DFT results

Within HSE, K2LiGaF6 [#225] (P = 10 GPa) is found to have a unit cell dimension a of 7.650 Å, a mass per unit volume of 3.988 g/cc, a mean NN distance of 2.049 Å, a shortest Li–neighbor distance in the first coordination shell of 1.949 Å, a maximum first-shell Li–neighbour separation r_max of 1.949 Å and a relative volume change of -12.74 %. As measured, K2LiGaF6 (Fm-3m) at ambient pressure has a = 7.97 Å (powder X-ray diffraction). C10H22MgN4O16P4 [#2] (P = 2 GPa) was studied in DFT-LDA, where its hole effective mass (harmonic mean over directions) equals 3.345 m₀. Within HSE, BaPbMnO4 [#107] is found to have a net magnetization of 0.00 μ_B/atom. Within GGA-PBEsol, barium platinate [#194] (remark: doubtful) is found to have a hole effective mass (harmonic mean over directions) of 2.025 m₀. Within PET-OMat-S (machine-learned potential), MgAg2SiSSe3 [#8] is found to have a formation enthalpy of -0.54 eV atom⁻¹. Li14Mn2O9 [#147] (under biaxial strain of +3% in the (0001) plane) was studied in r2SCAN+rVV10, where its theoretical band-gap energy equals 2.35 eV. Fe2PtPd3Ni2 [#47] was studied in PET-OMat-S (machine-learned potential), where its formation enthalpy equals -0.10 eV atom⁻¹. tantalum monoboride [#62] was studied in r²SCAN, where its mass per unit volume equals 14.16 g/cc, its mean NN distance equals 2.144 Å, its unit cell dimension a equals 6.108 Å, its unit cell dimension b equals 3.166 Å, its unit-cell parameter c equals 4.651 Å and its average of the 7 shortest interatomic distances from the Ta site equals 2.421 Å. Experimentally, TaB (orthorhombic, Cmcm) has a density of 14.2 g/cm³ (298 K). Na2ScTiO4 [#10] (under biaxial strain of +2.4% in the (001) plane) was studied in PBEsol+SOC, where its DOS near E_F (about ±0.2 eV) equals 0.377 states/eV per atom, its maximum site-projected spin moment equals 0.778 Bohr magnetons and its largest magnitude of the atomic orbital moment μ_L equals 0.031 Bohr magnetons. Ca8Bi3SbO2 [#38] was studied in HSE, where its mass per unit volume equals 4.941 g/cc, its mean NN distance equals 2.718 Å, its unit cell dimension a equals 6.683 Å, its unit cell dimension b equals 6.683 Å, its unit-cell parameter c equals 16.57 Å and its average of the 9 shortest interatomic distances from the Sb site equals 3.298 Å. Mg7P3 [P63mc] was studied in r2SCAN+SOC, where its DOS near E_F (about ±0.4 eV) equals 0.294 states/eV per atom. C14H24Sn2 [C2/m] (on the lattice of C14H24Ge2) was studied in r2SCAN+D3(BJ), where its theoretical E_g (direct) equals 4.736 eV.